{"formula": "tetragonal ZrSiO4", "sg": "P4/nbm, no. 125", "case": "+1.5% shear strain between [100] and [001]", "xc": "HSE06@PBE", "computed lowest direct band-gap energy E_dir [eV]": 5.563}
{"formula": "Zn5S2Se2Te", "sg": "I-4m2", "case": "+2% uniaxial strain along [001]", "xc": "PBEsol0", "computed lowest direct band-gap energy E_dir [eV]": 2.654}
{"formula": "Sr2ZrSnO6", "sg": "P4/mmm", "xc": "DFT (PBE)", "computed lowest direct band-gap energy E_dir [eV]": 2.893}
{"formula": "orthorhombic Fe2TiO5", "sg": "Cmc21, no. 36", "case": "-1.5% uniaxial strain along [100]", "expt.": "unstrained Fe2TiO5 (alloy, Cmcm): smallest direct gap 2.16 eV (diffuse reflectance)", "xc": "revPBE", "computed lowest direct band-gap energy E_dir [eV]": 0.835}
{"formula": "orthorhombic SnGeO4", "sg": "Cmmm, no. 65", "case": "+0.75% shear strain between [010] and [001]", "xc": "GW (G0W0 from PBE)", "computed lowest direct band-gap energy E_dir [eV]": 2.092}
{"formula": "hexagonal In2SeS", "sg": "P-6m2, no. 187", "xc": "HSE06@PBE", "computed lowest direct band-gap energy E_dir [eV]": 1.198}
{"formula": "rhombohedral MgSiN2", "sg": "R3m, no. 160", "case": "on the lattice of MgGeN2", "expt.": "MgSiN2 (Pna21): smallest direct gap 6.35 eV (film, optical transmittance)", "xc": "HSEsol", "computed lowest direct band-gap energy E_dir [eV]": 2.212}
{"formula": "CsY2CAs", "sg": "P4mm", "case": "+0.5% biaxial strain in the (001) plane", "xc": "HSE06@PBE", "computed lowest direct band-gap energy E_dir [eV]": 1.366}
{"formula": "cubic perovskite BaTiO3", "case": "+1.2% biaxial strain in the (001) plane", "expt.": "unstrained BaTiO3 (Pm-3m): band gap 3.41 eV (thermal gap from high-temperature equilibrium conductivity (above 600 C), conductivity minimum vs PO2)", "xc": "B3LYP", "computed lowest direct band-gap energy E_dir [eV]": 3.379}
{"formula": "tetragonal SrPbTi2O6", "sg": "P4/mmm, no. 123", "case": "+1% biaxial strain in the (001) plane", "xc": "vdW-DF", "computed lowest direct band-gap energy E_dir [eV]": 2.017}
{"formula": "InGaAlSb3", "sg": "Cm", "xc": "DFT (PBEsol)", "computed lowest direct band-gap energy E_dir [eV]": 0.267}
{"formula": "hexagonal W3HfS8", "sg": "P-6m2, no. 187", "case": "-1% biaxial strain in the (0001) plane", "xc": "GFN1-xTB (tight binding)", "computed lowest direct band-gap energy E_dir [eV]": 0.501}
{"formula": "orthorhombic Ta2VNbO10", "sg": "Amm2, no. 38", "case": "at 20 GPa", "xc": "PBE0", "computed lowest direct band-gap energy E_dir [eV]": 4.058}
{"formula": "2H-WSe2", "expt.": "smallest direct gap 1.62 eV (spectroscopic ellipsometry)", "xc": "PBE0", "computed lowest direct band-gap energy E_dir [eV]": 2.855}
{"formula": "rhombohedral YSc2Al2N5", "sg": "R-3m, no. 166", "xc": "WC", "computed lowest direct band-gap energy E_dir [eV]": 1.345}
{"formula": "monoclinic In2Ga3P2As3", "sg": "Cm, no. 8", "case": "+0.5% biaxial strain in the (010) plane", "xc": "DFT (PBEsol)", "computed lowest direct band-gap energy E_dir [eV]": 0.308}
{"formula": "Ge3Si", "sg": "P-6m2", "xc": "GW (G0W0 from PBEsol)", "computed lowest direct band-gap energy E_dir [eV]": 0.805}
{"formula": "monoclinic Cd6S2SeTe3", "sg": "Cm, no. 8", "case": "-2% biaxial strain in the (001) plane", "xc": "HSE06@PBE", "computed lowest direct band-gap energy E_dir [eV]": 1.300}
{"formula": "Ga3InO6", "sg": "Cm", "case": "at 4 GPa", "expt.": "In0.5Ga1.5O3 (alloy, monoclinic beta-Ga2O3 type (dominant), C2/m): band gap 4.55 eV (film)", "xc": "DFT (r2SCAN)", "computed lowest direct band-gap energy E_dir [eV]": 2.357}
{"formula": "monoclinic GeSiS2Se2", "sg": "C2, no. 5", "xc": "GW (G0W0 from PBEsol)", "computed lowest direct band-gap energy E_dir [eV]": 2.917}
{"formula": "rhombohedral Bi2Sb2S3Se3", "sg": "R3m, no. 160", "case": "at 1 GPa", "xc": "HSE03", "computed lowest direct band-gap energy E_dir [eV]": 0.505}
{"formula": "trigonal ScAl3O6", "sg": "P-3m1, no. 164", "xc": "DFT (PBEsol)", "computed lowest direct band-gap energy E_dir [eV]": 4.208}
{"formula": "monoclinic Cs2BiAsO4", "sg": "C2, no. 5", "xc": "hybrid DFT (HSE06)", "computed lowest direct band-gap energy E_dir [eV]": 3.419}
{"formula": "rhombohedral Pb3HgSe4", "sg": "R-3m, no. 166", "xc": "r2SCAN0", "computed lowest direct band-gap energy E_dir [eV]": 1.672}
{"formula": "monoclinic Si2GeN4", "sg": "P21/m, no. 11", "xc": "WC", "computed lowest direct band-gap energy E_dir [eV]": 3.640}
{"formula": "antifluorite Li2O", "case": "+1.6% biaxial strain in the (111) plane, other dimensions held", "xc": "GW (G0W0 from PBE)", "computed lowest direct band-gap energy E_dir [eV]": 7.533}
{"formula": "trigonal SnSi4C5", "sg": "P3m1, no. 156", "xc": "optB88-vdW", "computed lowest direct band-gap energy E_dir [eV]": 2.543}
{"formula": "cotunnite (PbCl2)", "sg": "Pnma", "case": "+2.4% biaxial strain in the (010) plane", "expt.": "unstrained PbCl2 (orthorhombic, Pnma): band gap 4.88 eV (298 K)", "xc": "DFT (PBEsol)", "remark": "doubtful: the k-points may have missed a band edge, or a crossing of bands", "computed lowest direct band-gap energy E_dir [eV]": 3.883}
{"formula": "orthorhombic Li2CdGeS4", "sg": "Pmn21, no. 31", "expt.": "band gap 3.1 eV (powder, diffuse reflectance)", "xc": "DFT (r2SCAN)", "computed lowest direct band-gap energy E_dir [eV]": 2.845}
{"formula": "α-AgGaO2", "sg": "R-3m", "expt.": "AgGaO2 (β, Pna21): band gap 2.1 eV", "xc": "LAK", "computed lowest direct band-gap energy E_dir [eV]": 2.322}
{"formula": "Bi3V3N8", "sg": "Pm", "case": "+2.4% uniaxial strain along [100]", "xc": "DFT (PBE)", "computed lowest direct band-gap energy E_dir [eV]": 0.805}
{"formula": "SnI2", "sg": "Pnma", "expt.": "SnI2 (layered 2H-PbI2 type (1T) monolayer, P-3m1): band gap 2.94 eV (monolayer, film, scanning tunnelling spectroscopy)", "xc": "DFT-LDA", "computed lowest direct band-gap energy E_dir [eV]": 1.822}